DFT-r2SCAN predicts that cubic AuZn [Pm3̄m] (on the lattice of MnZn) has a density of states within about 0.2 eV of the Fermi level of 0.217 states/eV per atom and a mean Fermi velocity of 15.45 10⁵ m/s.
MS2 gives rhombohedral LiFe₆SnGe₃ [R3m] (-1.6% biaxial strain in the (0001) plane) a density of states within about 0.4 eV of the Fermi level of 0.500 states/eV per atom, a spin polarisation near the Fermi level of -50.30 % and a largest spin moment on one atom of 1.663 μB.
When AlSb (F-43m) is measured, the smallest direct gap is 2.22 eV (300 K, optical). WC gives wurtzite aluminum antimonide a calculated smallest direct gap of 0.947 eV.
MACE-MPA-0 (machine-learned potential) gives monoclinic ordered Sc₀.₆₂₅Al₀.₃₇₅N [P2/m] (Pm order with 46% unlike pairs) a volume of 10.4 Å³/atom.
PBE0@PBE gives Sr2AlNbO6 [P4/mmm] a calculated band gap of 3.17 eV.
DFT-PBE predicts that tetragonal Ca₂RuNbO₆ [I4/m] has a magnetic moment of 0.10 μB/atom.
HSE06@PBE predicts that cubic NaMgLaMoO₆ [F4̄3m] has a calculated band gap of 3.76 eV.
In the lab, unstrained PtSe2 (P-3m1) shows a volume of 20.18 Å³/atom (diffraction). r²SCAN+rVV10 predicts that 1T-platinum diselenide (+1.2% biaxial strain in the (0001) plane) (remark: doubtful: it relaxed to a cell whose proportions differ from the given one's by over 8%) has a volume of 21.1 Å³/atom.
DFT-PBEsol gives Ta2SiC [P4/mmm] a density of states within about 0.2 eV of the Fermi level of 0.454 states/eV per atom and a mean Fermi velocity of 6.801 10⁵ m/s.
optB88-vdW predicts that orthorhombic PbMnCl₆ [Pmma] has a calculated band gap of 0.00 eV.
B3LYP gives Sc2TaVO8 [I-4] (-3% biaxial strain in the (001) plane, other dimensions held) a calculated smallest direct gap of 4.420 eV.
DFT-PBE gives YGaAlN3 [Cm] a calculated band gap of 2.41 eV.
DFT-r2SCAN gives orthorhombic CuIn₅S₄Se₄ [Cmm2] (-4.5% uniaxial strain along [010], other dimensions held) a mean distance to the nearest neighbour of 2.451 Å, a shortest distance from In to its first shell of neighbours of 2.443 Å and a longest distance from In to its first shell of neighbours of 2.632 Å.
WC gives trigonal TiNbAlC [P3̄m1] (P-3m1 order with 17% unlike pairs) a density of states within about 0.4 eV of the Fermi level of 0.367 states/eV per atom.
DFT-PBE predicts that PbSiCSn [P3m1] has a density of states within about 0.2 eV of the Fermi level of 0.325 states/eV per atom.
DFT-PBE predicts that cubic LuBiAl₂O₆ [Fm3̄m] has a volume of 10.4 Å³/atom.